Computed values

cubic K2SnBr6 in Fm-3m, -1.5% biaxial strain in the (110) plane; RPBE; calculated minimum direct band gap: 1.126 eV
GaAlN2 in Pm; HSE06 (remark: doubtful: the result may owe much to the strain of another method's geometry); calculated minimum direct band gap: 4.511 eV
GeTi2O6 in C2; HSE06; calculated minimum direct band gap: 5.362 eV
MgZnO2 in P3m1, -2% isotropic strain within the (0001) plane; PBE0@PBE; calculated minimum direct band gap: 4.067 eV; vs experiment: MgZnO2 (alloy, P63mc): band gap = 4.5 eV (film)
Zn3SeTe2 in Imm2; TPSS; calculated minimum direct band gap: 1.233 eV
CdZn5S6 in P3m1; PBEsol+U; calculated minimum direct band gap: 1.834 eV
Mg3ZnO4 in Pm-3m; RPBE; calculated minimum direct band gap: 3.062 eV
SnSi3Ge4 in Pmm2; HSE06; calculated minimum direct band gap: 0.844 eV
Cd3F2Br2Cl2 in Fmmm, [001] axis strained uniaxially by -0.5%; PBE; calculated minimum direct band gap: 2.145 eV
La3SiI5 in P-1; HSE06@PBE; calculated minimum direct band gap: 0.777 eV
K2S2O4ClF in Pm, [100] axis strained uniaxially by -2%; HSE06@PBE; calculated minimum direct band gap: 2.674 eV
W3MoS7Se in P3m1; HSE06@PBE; calculated minimum direct band gap: 2.001 eV
rock salt SrSe in Fm-3m; r2SCAN; calculated minimum direct band gap: 3.235 eV; vs experiment: smallest direct gap = 4.47 eV (NaCl type, single crystal, 2 K, direct gap at X point)
Y2InN3 in P-3m1, +1% uniaxial strain along [0001]; HSE06@PBE; calculated minimum direct band gap: 1.899 eV
Sc3V3N8 in P-6; HSE06; calculated minimum direct band gap: 1.999 eV
CsRb3Se6 in Cm, -4.5% biaxial strain parallel to (001), zero out-of-plane strain; PBEsol; calculated minimum direct band gap: 0.816 eV
Pb3S2Se in P-3m1, +1.6% biaxial strain parallel to (0001), zero out-of-plane strain; PBEsol (remark: doubtful: the gap is so narrow that the bands may be crossed or inverted); calculated minimum direct band gap: 0.142 eV
PbSnO3 in P4mm; GW (G0W0@PBEsol); calculated minimum direct band gap: 2.992 eV; vs experiment: PbSnO3 (Fd-3m): band gap = 2.8 eV (powder, UV-vis diffuse reflectance)
Pb2SSe in R-3m, at 2 GPa; r2SCAN+SOC; calculated minimum direct band gap: 0.215 eV; vs experiment: PbS0.5Se0.5 (alloy, Fm-3m) at ambient pressure: band gap = 0.33 eV (300 K)
Sb2SeTe2, 2D sheet, biaxially strained in plane by +4.8%; HSE06; calculated minimum direct band gap: 1.093 eV
PbV2O6 in C2/m, +0.5% isotropic strain within the (001) plane; LDA; calculated minimum direct band gap: 2.062 eV; vs experiment: unstrained PbV2O6 (Pnma): band gap = 2.6 eV
In2Ga2SSe3 in P3m1; r2SCAN+rVV10; calculated minimum direct band gap: 0.961 eV
Ba2In2O5 in Ima2, [100] axis strained uniaxially by +1%; HSE06@PBE; calculated minimum direct band gap: 2.238 eV; vs experiment: Ba2In2O5 (Ima2): optical gap = 2.94 eV (at an unstated temperature, by diffuse reflectance spectroscopy, on a polycrystal)
ScSb3Se4Te2 in R3m, +0.5% isotropic strain within the (0001) plane; PBE+D3(BJ); calculated minimum direct band gap: 0.468 eV
ZrSn2S6 in C2/m, -2.25% biaxial strain parallel to (001), zero out-of-plane strain; HSE06@PBE; calculated minimum direct band gap: 2.240 eV
MgIn2GeO6 in R3; HSE06@PBE; calculated minimum direct band gap: 3.674 eV
alpha-cristobalite SiO2; PBEsol; calculated minimum direct band gap: 5.580 eV; vs experiment: SiO2 (P42/mnm): optical gap = 8.75 eV (single crystal, 290 K, optical absorption threshold)
SrZr3O6 in R32, at 10 GPa; PBEsol (remark: doubtful: the gap is so narrow that the bands may be crossed or inverted); calculated minimum direct band gap: 0.257 eV
Ge2SiN4 in I-42d; revTPSS; calculated minimum direct band gap: 2.507 eV
TiSiO4 in Cmmm; HSE03; calculated minimum direct band gap: 2.361 eV
Al4SbAs3 in P-43m, on the lattice of Ga4SbAs3; HSEsol; calculated minimum direct band gap: 1.320 eV
PtS2, sheet, on the lattice of PtSe2; WC; calculated minimum direct band gap: 1.511 eV